{"formula": "orthorhombic SnPd", "sg": "#62", "case": "+1% equibiaxial strain in (100)", "xc": "GGA-PBEsol", "remark": "doubtful", "strain energy [meV per atom]": 1.317}
{"formula": "orthorhombic ZnGeN2", "sg": "Pna21", "xc": "GGA-PBEsol", "cell volume per atom [Å³ per atom]": 11.4, "measured": "volume = 11.40 Å³/atom (diffraction)"}
{"formula": "tetragonal SnSi4Ge5", "sg": "#119", "xc": "PET-OMAD-S (machine-learned potential)", "c44 [GPa]": 44.07, "Poisson's ratio νH in the Hill approximation": 0.273, "empirically estimated Vickers hardness [GPa]": 5.576, "vL (polycrystal) [km/s]": 5.196, "polycrystalline shear wave velocity [km/s]": 2.903, "ΘD (elastic) [K]": 340.7}
{"formula": "TaNbCo6", "sg": "P-6m2", "xc": "r²SCAN", "D(E) averaged from about 0.2 eV below to about 0.2 eV above EF [states/eV per atom]": 0.839}
{"formula": "orthorhombic Ti2ZrPb3O9", "sg": "#65", "xc": "r²SCAN", "maximum distance from O to its first-shell neighbors [Å]": 2.100}
{"formula": "kesterite-type ZnCu2GeSe4", "case": "-4.5% equibiaxial strain in (100)", "xc": "DFT-LDA", "cell volume per atom [Å³ per atom]": 19.9, "measured": "unstrained ZnCu2GeSe4 (I-42m): volume = 21.73 Å³/atom (diffraction)"}
{"formula": "Al2SeS", "sg": "P63mc", "xc": "PET-MAD-S 1.6+D3(BJ) (machine-learned potential)", "frequency of the lowest Γ-point optical mode (negative values denote imaginary frequencies) [1/cm]": 22.69}
{"formula": "InSbNP", "sg": "P3m1", "xc": "r²SCAN", "calculated min. direct gap [eV]": 0.609}
{"formula": "rhombohedral MnK2Si3O9", "sg": "#146", "xc": "PBE+U", "cell volume per atom [Å³ per atom]": 14.4}
{"formula": "1T-PtSe2", "sg": "P-3m1", "case": "at 0.5 GPa", "xc": "DFT-LDA", "frequency of the lowest Γ-point optical mode (negative values denote imaginary frequencies) [1/cm]": 164.9}
{"formula": "α-GaHO2", "sg": "Pnma", "xc": "MACE-MPA-0 (machine-learned potential)", "cell volume per atom [Å³ per atom]": 8.5, "measured": "volume = 8.19 Å³/atom (diffraction)"}
{"formula": "monoclinic Co3Li4OF8", "sg": "#8", "case": "+2% equibiaxial strain in (100)", "xc": "r²SCAN", "maximum distance from F to its first-shell neighbors [Å]": 2.214, "perpendicular strain ε⊥ along the (100) normal [%]": -1.464}
{"formula": "Sr2HfMnO6", "sg": "P4/mmm", "case": "+2.4% biaxial strain in the (001) plane, other dimensions held", "xc": "GGA-PBEsol", "remark": "not the ground state", "largest atomic spin magnetic moment [μB]": 2.767, "strain energy [meV per atom]": 17.02, "mean in-plane stress (negative in compression) [GPa]": 8.774}
{"formula": "fluorite-type SrCl2", "sg": "#225", "xc": "GGA-PBE", "remark": "without LO-TO splitting", "ω_max(Γ) [1/cm]": 171}
{"formula": "orthorhombic SnVS4", "sg": "#65", "case": "P = 1.5 GPa", "xc": "GGA-PBEsol", "D(E) averaged from about 0.2 eV below to about 0.2 eV above EF [states/eV per atom]": 0.378, "DOS spin polarization near EF [%]": 62.52, "largest atomic spin magnetic moment [μB]": 1.086}
{"formula": "trigonal VMoSSe3", "sg": "#156", "xc": "GGA-PBEsol", "total magnetic moment per atom [μB per atom]": 0.11}
{"formula": "tetragonal InY2N3", "sg": "#139", "xc": "GGA-PBEsol", "B0 [GPa]": 168}
{"formula": "Cd3Hg2S3Se2", "sg": "R3m", "case": "-1.5% biaxial strain in the (0001) plane, other dimensions held", "xc": "HSE06+D3(BJ)", "calculated band-gap energy [eV]": 0.66}
{"formula": "monoclinic Cr3V4LuO12", "sg": "#12", "xc": "PBE+U", "largest atomic spin magnetic moment [μB]": 3.710}
{"formula": "trigonal Al3As2Sb", "sg": "#156", "xc": "SCAN", "remark": "doubtful: it includes the strain energy of another functional's geometry", "enthalpy of formation [eV atom⁻¹]": -0.44}
{"formula": "rhombohedral LiAsO2", "sg": "#166", "xc": "MACE-MPA-0 (machine-learned potential)", "Hill-averaged shear modulus GH [GPa]": 19.72, "VRH-averaged elastic modulus E [GPa]": 54.07, "c11 [GPa]": 124.1, "c12 [GPa]": 58.08, "c13 [GPa]": 41.30, "c33 [GPa]": 104.7}
{"formula": "PbAl2HfO6", "sg": "R32", "xc": "r²SCAN", "reciprocal of the direction-averaged inverse hole effective mass [mₑ]": 1.300}
{"formula": "Sn2HfTiO6", "sg": "Pmm2", "xc": "TPSS", "calculated band-gap energy [eV]": 1.55}
{"formula": "rhombohedral TaNaN2", "sg": "#166", "case": "+3% equibiaxial strain in (0001)", "xc": "PET-OMat-S+D3(BJ) (machine-learned potential)", "strain energy [meV per atom]": 30.88, "mean in-plane stress (negative in compression) [GPa]": 13.36}
{"formula": "orthorhombic Ge2CO6", "sg": "#21", "case": "lattice parameters set to Si2CO6 values", "xc": "PBEsol+D3", "remark": "doubtful", "reciprocal of the direction-averaged inverse hole effective mass [mₑ]": 2.774}
{"formula": "tetragonal WO3", "sg": "#129", "xc": "GGA-PBEsol", "a [Å]": 5.338, "c [Å]": 3.914, "calculated density [g/cm3]": 6.905, "measured": "a = 5.303, c = 3.935 Å (diffraction); WO3 (monoclinic, P21/c): density = 7.2 g/cm³"}
{"formula": "CrSBr", "sg": "Pmmn", "case": "at 6 GPa", "xc": "GGA-PBEsol", "largest atomic spin magnetic moment [μB]": 2.735, "measured": "CrSBr (Pmmn): ordered moment = 3.09 μB (for Cr, at 1.8 K, by neutron diffraction, on a powder)"}
{"formula": "tetragonal IrScSi3", "sg": "#107", "case": "+1.5% [110] uniaxial strain", "xc": "PET-OMat-S (machine-learned potential)", "cell volume per atom [Å³ per atom]": 16.5}
{"formula": "orthorhombic VWGe2", "sg": "#25", "xc": "PET-OMAD-S (machine-learned potential)", "Hill-averaged shear modulus GH [GPa]": 72.79, "VRH-averaged elastic modulus E [GPa]": 192.7, "Poisson's ratio νH in the Hill approximation": 0.324, "vL (polycrystal) [km/s]": 5.122, "polycrystalline shear wave velocity [km/s]": 2.614, "ΘD (elastic) [K]": 355.1}
{"formula": "monoclinic GaIn2PAs2", "sg": "#8", "case": "+1% equibiaxial strain in (001)", "xc": "GGA-PBEsol", "frequency of the lowest Γ-point optical mode (negative values denote imaginary frequencies) [1/cm]": 57.62}
{"formula": "orthorhombic TiK2As2", "sg": "#72", "xc": "GGA-PBE", "calculated min. direct gap [eV]": 0.345}
{"formula": "tetragonal ZnPd2Ni", "sg": "#123", "xc": "GGA-PBEsol", "D(E) averaged from about 0.2 eV below to about 0.2 eV above EF [states/eV per atom]": 0.794, "Fermi-surface average of vF [10⁵ m/s]": 2.771, "Hill-averaged shear modulus GH [GPa]": 47.94, "VRH-averaged elastic modulus E [GPa]": 132.4, "c11 [GPa]": 308.1, "c12 [GPa]": 70.66}